{"formula": "CaMn2O8", "sg": "P-3m1", "xc": "r2SCAN+D3(BJ)", "volume [Å³ per atom]": 14.2}
{"formula": "AgLiWO₄", "sg": "I4̄", "xc": "HSE", "volume [Å³ per atom]": 16.3}
{"formula": "NaTiSe4", "sg": "P21/c", "case": "+1% biaxial strain in the (010) plane", "xc": "GGA-PBEsol", "volume [Å³ per atom]": 23.8, "measured": "unstrained NaTiSe4 (P21/c): volume 23.86 Å³/atom (diffraction)"}
{"formula": "HfNi4Zn", "sg": "F-43m", "xc": "r²SCAN", "volume [Å³ per atom]": 12.4}
{"formula": "BaSn₂", "sg": "Pnma", "xc": "HSE", "volume [Å³ per atom]": 37.0, "measured": "BaSn2 (P-3m1): volume 34.65 Å³/atom (293 K, diffraction)"}
{"formula": "La₃NiN₃", "sg": "P4/mmm", "xc": "GGA-PBEsol", "volume [Å³ per atom]": 17.0}
{"formula": "Zn₂SSe", "sg": "Cmc2₁", "xc": "r²SCAN", "volume [Å³ per atom]": 21.1}
{"formula": "VTa₈", "sg": "I4/mmm", "xc": "PET-OMat-S (machine-learned potential)", "volume [Å³ per atom]": 17.8}
{"formula": "AgSnTlS3", "sg": "Cmcm", "case": "-0.8% biaxial strain in the (001) plane", "xc": "PET-OMAD-S (machine-learned potential)", "volume [Å³ per atom]": 22.5}
{"formula": "Y₂OsNiGe₄", "sg": "Amm2", "xc": "HISS", "volume [Å³ per atom]": 18.3}
{"formula": "RhPt3", "sg": "Pm-3m", "case": "+2.4% biaxial strain in the (001) plane", "xc": "PET-OMat-S (machine-learned potential)", "volume [Å³ per atom]": 15.4}
{"formula": "TiRh₂Al₅", "sg": "Cm", "case": "[001] axis strained uniaxially by -1.6%", "xc": "GGA-PBEsol", "volume [Å³ per atom]": 14.7}
{"formula": "Pb₄Sn₃S₇", "sg": "Imm2", "xc": "r²SCAN", "volume [Å³ per atom]": 25.8}
{"formula": "rhombohedral Ba₂BiTaO₆", "case": "P = 2 GPa", "xc": "r²SCAN", "volume [Å³ per atom]": 15.6}
{"formula": "Sr₂ZrPt₃Sb₄", "sg": "P4̄m2", "case": "under biaxial strain of +2.4% in the (001) plane", "xc": "r²SCAN", "volume [Å³ per atom]": 24.8}
{"formula": "WRu₂Pt", "sg": "Amm2", "xc": "mBEEF", "volume [Å³ per atom]": 14.1}
{"formula": "Ca₈Co", "sg": "Fm3̄m", "case": "[110] axis strained uniaxially by -0.75%", "xc": "GAM", "volume [Å³ per atom]": 37.5}
{"formula": "InGa₃S₄", "sg": "R3m", "xc": "r2SCAN+D3(BJ)", "volume [Å³ per atom]": 22.7}
{"formula": "Ga4PAsSb2", "sg": "Amm2", "case": "at 0.5 GPa", "xc": "SevenNet-0 (machine-learned potential)", "volume [Å³ per atom]": 25.5}
{"formula": "Sr2Mn3Sb2O2", "sg": "I4/mmm", "case": "spins ferromagnetic", "xc": "r²SCAN", "volume [Å³ per atom]": 20.2}
{"formula": "HfSn₂PtSe₈", "sg": "P2/m", "xc": "vdW-DF2", "volume [Å³ per atom]": 28.5}
{"formula": "NaAgMnTe2", "sg": "Cm", "case": "at 0.5 GPa", "xc": "GGA-PBEsol", "volume [Å³ per atom]": 25.7}
{"formula": "Ta₂AsP", "sg": "Imm2", "case": "Imm2 atomic arrangement with 50% mixed pairs", "xc": "r²SCAN", "volume [Å³ per atom]": 16.6}
{"formula": "K₂PbCd₂Te₄", "sg": "C2/m", "case": "[100] axis strained uniaxially by -1%", "xc": "GGA-PBEsol", "volume [Å³ per atom]": 34.0}